Computed values

| Crystal | Symmetry | System | Theory | Result | measured |
|---|---|---|---|---|---|
| La₄IrO₇ (lanthanum iridium oxide) | C2/m, No. 12 | - | r2SCAN | modulus of rigidity 53 GPa; Young's modulus 139 GPa | - |
| pyrochlore Hg₂Ta₂O₇ | - | - | r2SCAN | electronic dielectric permittivity εel (r2SCAN meta-GGA) 6.17 | - |
| Sc₂Ta₄Al₇ intermetallic | R3̄m, No. 166 | - | r2SCAN | density ρ 7.52 g/cm³; ΔE vs. competing phases 1 meV per atom; cohesive energy Ec 5.42 eV per atom; D(EF) 0.34 per eV per atom | - |
| CaSnSiO₅ | C2/c, No. 15 | - | r2SCAN | atomic volume 12.2 A^3/atom | volume 12.17 Å³/atom (diffraction) |
| CsBe₂ScAl₆V₂O₁₈ | R3̄m, No. 166 | - | r2SCAN | atomic volume 11.7 A^3/atom | - |
| Mg₄As₂Se | Fd3̄m, No. 227 | - | r2SCAN | atomic volume 24.5 A^3/atom | - |
| La₃MoO₆ (lanthanum molybdenum oxide) | R3̄, No. 148 | - | r2SCAN+U+rVV10 | B0 121 GPa | - |
| magnesium germanium phosphide (MgGeP₂) | I4̄2d, No. 122 | - | HSE06 with spin-orbit coupling where it matters, averaged at 300 K, over all directions | average hole effective mass (HSE06) 0.45 mₑ | - |
| LuCo2Si2 | I4/mmm | - | r2SCAN | mean formation energy of a set of vacancies 2.37 eV | - |
| LiAl₂TaW₂N₆ | Cmcm, No. 63 | - | r2SCAN | magnetization M 0.00 μ_B/atom | - |
| ordered Cd₀.₂₅Zn₀.₇₅O | P2₁, No. 4 | (101̄) surface plane | r2SCAN | surface formation energy 1.06 J m-2 | - |
| Heusler Pd₂HfAl | - | (111) surface plane | r2SCAN | work function 4.67 eV | - |